Computed values

## HfN [P6_3mc]
PET-OMAD-S (machine-learned potential) results
bulk modulus: 196 GPa
experiment: HfN (Fm-3m): bulk modulus 260 GPa

## Al3Nb2Ti3 [P6_3/mcm]
PET-MAD-S 1.6 (machine-learned potential) results
bulk modulus: 116 GPa

## L12 Au3Pd [Pm-3m]
RPBE results
bulk modulus: 119 GPa

## VNbTiSi6 [P2]
PET-OMat-S (machine-learned potential) results
bulk modulus: 160 GPa

## NiPtGeSi [Pm]
MACE-MPA-0 (machine-learned potential) results
bulk modulus: 152 GPa

## cubic InP [F-43m]
r2SCAN+rVV10 results
bulk modulus: 69 GPa
experiment: bulk modulus 71 GPa (from measured elastic constants)

## ScI3O9 [P6_3]
PBEsol results
bulk modulus: 31 GPa

## Se [Pbam]
LDA results
bulk modulus: 64 GPa
experiment: Se (hexagonal, P3121): bulk modulus 9.1 GPa (298 K)

## PtS2 [P-3m1]
MACE-MPA-0+D3(BJ) (machine-learned potential) results
remark: doubtful: it relaxed to a cell whose proportions differ from the given one's by over 8%
bulk modulus: 51 GPa

## bcc Cr
LAK results
bulk modulus: 262 GPa
experiment: bulk modulus 160 GPa (298 K)

## GaAlSb2 [P3m1]
PBEsol+D3 results
bulk modulus: 55 GPa

## GaAlCO [P63mc]
PBEsol results
bulk modulus: 183 GPa

## C [Fd-3m]
r2SCAN results
bulk modulus: 450 GPa
experiment: bulk modulus 442 GPa (diamond, isothermal)

## Au [Cmcm]
PBE results
bulk modulus: 136 GPa
experiment: Au (Fm-3m): bulk modulus 166 GPa (298 K)

## 6H-CdI2 [P3m1]
rVV10 results
bulk modulus: 20 GPa
experiment: CdI2 (phase not stated): bulk modulus 17.4 GPa

## Mn2PtFe [F-43m]
SevenNet-0 (machine-learned potential) results
bulk modulus: 144 GPa